DFT results

[PET-OMAD-S (machine-learned potential)] 2H-CuGaO₂ [P6₃/mmc, No. 194]: mean atomic volume = 10.9 A^3/atom [expt.: CuGaO2 (R-3m): volume 11.32 Å³/atom (diffraction)]
[PBE] RuNi3Si8 [C2/m]: mean atomic volume = 13.8 A^3/atom
[r2SCAN] orthorhombic In₂GaTe₂Se [Immm, No. 71], at p = 1 GPa: mean atomic volume = 26.6 A^3/atom
[PBEsol+D3] t-Te: mean atomic volume = 30.9 A^3/atom [expt.: volume 33.77 Å³/atom (diffraction)]
[LDA] monoclinic Nb₂CN [C2/m, No. 12]: mean atomic volume = 10.7 A^3/atom
[PET-OMat-S (machine-learned potential)] tetragonal Fe₆PtNi [P4/mmm, No. 123] (remark: doubtful: it relaxed to a cell whose proportions differ from the given one's by over 8%): mean atomic volume = 12.3 A^3/atom
[PBE+D3(BJ)] trigonal InGa₃Se₃S [P3m1, No. 156], +1.5% equibiaxial strain in (0001): mean atomic volume = 25.3 A^3/atom
[PBEsol] hexagonal TaRuN₂ [P6̄m2, No. 187]: mean atomic volume = 10.4 A^3/atom
[PBEsol] trigonal CaZn₃S₃Se [P3m1, No. 156]: mean atomic volume = 22.4 A^3/atom
[PBE+D3(BJ)] trigonal Sb₄Al₂P₃As₃ [P3m1, No. 156], at p = 4 GPa: mean atomic volume = 24.7 A^3/atom
[PBEsol] tetragonal TaNbN₂ [I4₁/amd, No. 141]: mean atomic volume = 10.5 A^3/atom
[SevenNet-0 (machine-learned potential)] monoclinic TiSi₂O₆ [C2, No. 5]: mean atomic volume = 15.9 A^3/atom